compound & symmetry & system & theory & result & expt. \\
\hline
tetragonal RuIn3 & P4_2/mnm, #136 & - & r²SCAN & lattice constant a 7.021 Å; lattice constant c 7.299 Å; density 8.224 g/cm³; mean distance to the nearest neighbour 2.669 Å; shortest distance from Ru to its first shell of neighbours 2.652 Å; longest distance from Ru to its first shell of neighbours 3.098 Å & a = 7.003, c = 7.247 Å (diffraction) \\
tetragonal Pt2CoAl3 & P4/mmm, #123 & - & r2SCAN+rVV10 & volume 13.2 Å³/atom & - \\
Sr3InO & Pm-3m & +2% biaxial strain in the (001) plane & SevenNet-l3i5 (machine-learned potential) & energy relative to the unstrained cell 4.499 meV/atom; mean in-plane stress, positive in tension 1.211 GPa & - \\
rhombohedral Pd3Se2 & R32, #155 & - & HSE & density of states within about 0.2 eV of the Fermi level 0.305 states/eV per atom & - \\
orthorhombic LuHfNO2 & I2_12_12_1, #24 & - & r²SCAN & computed smallest direct gap 3.429 eV & - \\
tetragonal Ta2Si & I4/mcm, #140 & +2.4% biaxial (110) strain at constant perpendicular cell length & optB86b-vdW & density of states within about 0.2 eV of the Fermi level 0.578 states/eV per atom & - \\
triclinic SO2 & P1, #1 & at 2 GPa & HSE06+D3 & longest distance from S to its first shell of neighbours 1.429 Å & - \\
rhombohedral In2Ga5P6Sb & R3m, #160 & - & r²SCAN & mean electron effective mass 0.12 m_e & - \\